Calculated properties

Compound & Symmetry & Case & experiment & Method & Remark & Magnetization M [μ_B/atom] \\
\hline
TaMnGe & No. 189 & (10-10)-oriented surface, film thickness 16.7 Å & - & r2SCAN meta-GGA & - & 0.96 \\
TiRhCoSn & F-43m & (110) surface, 6.5 Å film & - & r2SCAN meta-GGA & not the ground state; doubtful: the cells may be in different spin or electronic states, so their differences needn't come from the stated change & 0.27 \\
Co3PdNi2 & No. 156 & (11-20)-oriented surface, film thickness 6.3 Å & - & SOGGA & - & 1.19 \\
ErCuGe & No. 186 & - & - & PBEsol+SOC & - & 0.84 \\
RuIr2Co2 & No. 164 & (10-10)-oriented surface, film thickness 9.2 Å & - & DFT (PBEsol) & - & 0.69 \\
CoPt3Ni2 & C2/m & - & - & optB86b-vdW & - & 0.69 \\
Ti3Co5Al2 & No. 123 & (110)-oriented surface, film thickness 8.2 Å & - & r2SCAN meta-GGA & doubtful & 0.21 \\
Ca2FeReO6 & No. 14 & (010)-oriented surface, film thickness 8.3 Å & - & DFT (PBEsol) & doubtful & 0.30 \\
zircon GdVO4 & - & (100)-oriented surface, film thickness 10.8 Å & - & r2SCAN meta-GGA & - & 1.17 \\
Fe2AlSi & No. 123 & (110)-oriented surface, film thickness 3.9 Å & - & r2SCAN+SOC & - & 1.18 \\
V2GeO6 & No. 12 & (100)-oriented surface, film thickness 6.9 Å & - & r2SCAN meta-GGA & - & 0.22 \\
GdNiO3 & No. 62 & - & saturation moment per atom 1.5 μB (powder, in a saturating field, 2 K, magnetization to 14 T) & r2SCAN meta-GGA & - & 1.60 \\